Calculated properties

| Compound | Space group | Case | Theory | Remark | Result | experimental value |
|---|---|---|---|---|---|---|
| Cu$_3$As (tricopper arsenide) | P6$_3$22 | - | SG4 | - | average volume per atom 14.6 Å3/atom | Cu3As (P-3c1): volume = 13.48 Å³/atom (diffraction) |
| TiMoZn4 | F-43m | - | SevenNet-0 (machine-learned potential) | - | polycrystalline longitudinal sound velocity 4.943 km s⁻¹; polycrystalline transverse sound velocity 2.398 km s⁻¹; Debye temperature Θ$_D$ from the average sound velocity 329.7 K | - |
| AgZnGe | F-43m | - | hybrid DFT (HSE06) | - | lowest optical-branch frequency at the BZ center (negative for an imaginary mode) 112.0 1/cm | - |
| LiLa2NbO6 | P21/c | +4.5% shear strain between [001] and [010] | DFT (r2SCAN) | without LO-TO splitting | highest-frequency Γ mode without LO–TO splitting 718 1/cm | - |
| sodium lanthanum indium chloride (NaLaIn₂Cl₆) | R3 | - | optB88-vdW | doubtful | m$_e$* 1.96 m₀ | - |
| ordered Zn$_{0.25}$Cd$_{0.5}$Hg$_{0.25}$S | P$\bar{4}$2m | - | hybrid DFT (HSE06) | - | D$_{calc}$ 5.333 g/cc; average distance from each atom to its closest neighbor 2.438 Å; unit cell dimension a 5.779 Å; lattice parameter c 5.772 Å; avg. distance from Cd to its 4 NNs 2.542 Å; avg. distance from Zn to its 4 NNs 2.372 Å | - |
| ordered Ga$_{0.75}$Al$_{0.25}$P$_{0.75}$Sb$_{0.25}$ | Amm2 | - | hybrid DFT (HSE06) | - | lowest optical-branch frequency at the BZ center (negative for an imaginary mode) 58.30 1/cm | - |
| TeAsI | P3m1 | - | rVV10 | - | hole effective mass (harmonic mean over directions) 0.401 m₀; G$_{Hill}$ 15.96 GPa; VRH Young's modulus 40.35 GPa; stiffness matrix element C11 65.12 GPa; stiffness matrix element C12 18.30 GPa | - |
| La3Zn2Sn | P4/mmm | on the lattice of La3Zn2Al | optB88-vdW | - | electronic density of states near the Fermi level (within about 0.2 eV) 0.927 states/eV per atom | - |
| RuAl (ruthenium aluminide) | P4/mmm | - | revTPSS | - | calculated bandgap 0.00 eV | RuAl (Pm-3m): band gap = 0 eV (metallic, no gap) |
| ordered AlAs$_{0.25}$Sb$_{0.75}$ | Pmm2 | - | hybrid DFT (HSE06) | - | ΔH$_f$ -0.35 eV atom⁻¹ | - |
| VNb$_2$Mn$_3$ | P4/mmm | - | PET-OMat-S (machine-learned potential) | without LO-TO splitting | highest-frequency Γ mode without LO–TO splitting 328 1/cm | - |
| α-yttrium fluorosulfide | P4/nmm | - | DFT (PBEsol) | doubtful | average high-frequency dielectric constant 6.070; isotropically averaged refractive index n(λ → ∞) 2.464 | - |
| MgCdGe2P4 | I-4 | on the lattice of MgCdSi2P4 | DFT (PBEsol) | without LO-TO splitting | highest-frequency Γ mode without LO–TO splitting 410 1/cm | - |
| Ta$_6$AlSi | Pm$\bar{3}$ | - | MACE-MPA-0 (machine-learned potential) | - | B$_0$ 206 GPa | - |
| ordered Cs$_{1.5}$Rb$_{0.5}$LiP | Pm | -3% uniaxial deformation along [100] | rev-vdW-DF2 | - | strain energy per atom 0.866 meV per atom; σ$_{uniaxial}$ (tensile > 0) -0.267 GPa | - |
| ordered InP$_{0.5}$As$_{0.5}$ | P3m1 | - | DFT (r2SCAN) | - | lowest optical-branch frequency at the BZ center (negative for an imaginary mode) 47.69 1/cm; orientation-averaged phonon thermal conductivity at 300 K 37.56 W/mK; κ$_L$ perpendicular to c at 300 K 37.59 W/mK; lattice thermal conductivity parallel to c (300 K) 37.52 W/mK; average lattice thermal conductivity of the isotopically pure crystal at 300 K 37.67 W/mK | - |
| Pt$_2$Zn$_4$AlSi | P$\bar{6}$m2 | - | DFT (PBEsol) | - | average volume per atom 15.1 Å3/atom | - |
| Zr$_4$Al | I4/m | - | r2SCAN-L | - | electronic density of states near the Fermi level (within about 0.2 eV) 1.272 states/eV per atom | - |
| K$_2$CaCd$_2$Te$_4$ | C2/m | - | MACE-MPA-0 (machine-learned potential) | without LO-TO splitting | highest-frequency Γ mode without LO–TO splitting 171 1/cm | - |
| La$_2$Pt$_4$ZnAg$_3$ | C222 | +2% biaxial strain in (100), no Poisson relaxation | optB86b-vdW | - | calculated bandgap 0.00 eV | - |
| CsBrF$_6$ (cesium hexafluorobromate) | R$\bar{3}$m | under biaxial strain of +2.25% in the (11$\bar{2}$0) plane | DFT-LDA | - | lowest optical-branch frequency at the BZ center (negative for an imaginary mode) 33.64 1/cm | - |
| ordered Mg$_{0.75}$Hg$_{0.25}$Te | P$\bar{4}$3m | - | PET-OMat-S (machine-learned potential) | - | maximum phonon frequency at Γ (simulation cell) 254.3 1/cm; energy relative to the composition-weighted average of HgTe and MgTe in their F$\bar{4}$3m forms 6.176 meV per atom | - |
| In2GaAlAs4 | I-42m | - | hybrid DFT (HSE06) | - | calculated E$_g$^dir 1.083 eV | - |